DFT results

| Crystal | Symmetry | Case | Theory | Remark | Volume [Å³/atom] | experiment |
|---|---|---|---|---|---|---|
| rhombohedral AsAlO3 | #160 | P = 1.5 GPa | PBEsol+D3(BJ) | - | 11 | - |
| orthorhombic Ge2SiC | #25 | - | PBE | - | 16 | - |
| Co3Cu2 | P-3m1 | +3.6% uniaxial strain along [0001] | MEAM (force field) | - | 12 | - |
| tetragonal MoMgPb2O6 | #87 | under biaxial strain of -2% in the (001) plane | PBE | - | 13 | - |
| Pb2ZrSnO6 | P4/mmm | - | SevenNet-l3i5 (machine-learned potential) | - | 14 | - |
| hexagonal ordered MoGe0.5Sn0.5 | #187 | P = 4 GPa | PET-MAD-S 1.6 (machine-learned potential) | - | 17 | - |
| Bi2Te3-type In2Te3 | R-3m | - | PBE+D3(BJ) | - | 30 | In2Te3 (F-43m): volume 35.18 Å³/atom (diffraction) |
| rhombohedral MgGePSb | #160 | - | PET-OMAD-S (machine-learned potential) | - | 26 | - |
| Suzuki phase MgLi6F8 | - | - | PET-MAD-S 1.6 (machine-learned potential) | - | 9 | - |
| orthorhombic NbTi2Ge6 | #21 | - | PET-OMat-S (machine-learned potential) | - | 16 | - |
| rhombohedral Hf5CB4 | #166 | - | PBEsol | - | 13 | - |
| beta-Al2Ca3N4 | - | uniaxial strain ∥ [001]: +2% | PBE | - | 14 | unstrained Al2Ca3N4 (C2/c): volume 13.42 Å³/atom (293 K, diffraction) |
| rhombohedral Cu2Ni3Co2 | #160 | under biaxial strain of -2% in the (0001) plane | MACE-MPA-0 (machine-learned potential) | - | 11 | - |
| sulvanite copper niobium sulfide | - | - | TPSS | - | 21 | volume 20.80 Å³/atom (294 K, diffraction) |
| monoclinic TiSi2O6 | #5 | under biaxial strain of +1.5% in the (001) plane | r2SCAN+D3(BJ) | - | 14 | - |
| Mg2SnGeO6 | R3 | +1.6% uniaxial strain along [1-100] | rigid-ion Morse (force field) | - | 11 | - |
| Mn6GaAl | Cmmm | +1.6% biaxial strain in the (001) plane | PET-OMat-S (machine-learned potential) | - | 13 | - |
| cubic TiHfSr2O6 | #225 | - | PET-OMat-S (machine-learned potential) | - | 13 | - |
| NiSbS4 | P2/m | - | PET-OMat-S (machine-learned potential) | doubtful: it relaxed to a cell whose proportions differ from the given one's by over 8% | 21 | - |
| trigonal MoSiC2 | #156 | - | PET-OMAD-S (machine-learned potential) | - | 11 | - |
| tetragonal Y2CH2 | #119 | - | PBEsol | - | 21 | - |
| monoclinic VHf3S8 | #10 | uniaxial strain ∥ [010]: -2% | PBE+D3(BJ) | - | 20 | - |
| orthorhombic MgCaS2 | #74 | - | PBEsol | - | 20 | - |
| tetragonal Ga4N2PAs | #121 | - | PBEsol+D3 | - | 16 | - |
| V2Ta3C5 | C2/m | - | PBE | - | 10 | - |
| fcc tantalum | - | - | EAM (force field) | - | 18 | Ta (P-421m): volume 18.41 Å³/atom (diffraction) |
| tetragonal ordered HgBr0.5I0.5 | #107 | under biaxial strain of +2% in the (110) plane | r2SCAN | - | 36 | - |
| cubic CsNaGeF6 | #216 | - | PBEsol | - | 17 | - |
| alpha-tin monoxide | #129 | under biaxial strain of +1% in the (001) plane | optB88-vdW | - | 20 | unstrained SnO (P4/nmm): volume 17.46 Å³/atom (diffraction) |
| monoclinic GeSi2N4 | #11 | - | PET-MAD-S 1.6 (machine-learned potential) | - | 11 | - |
| CuAu-ordered GaAs0.5Sb0.5 | - | - | RPBE+D3 | - | 26 | - |
| monoclinic AlIn7P7As | #6 | under biaxial strain of +1.5% in the (001) plane | PBEsol | - | 26 | - |